First-principles data

CAM-B3LYP predicts that cubic CaF$_{2}$ (+0.75% uniaxial strain parallel to [110]) has a calculated E$_{g}$^dir of 12.86 eV. Measurements on unstrained CaF2 (Fm-3m) find a smallest direct gap of 12.1 eV (far-UV reflectance).

DFT-r2SCAN predicts that HfTi$_{4}$NbN$_{6}$ in P4/mmm has a unit-cell parameter a of 3.062 Å, a lattice constant c of 12.97 Å, a density of 7.466 g/cm3 and a mean nearest-neighbour (NN) spacing of 2.100 Å.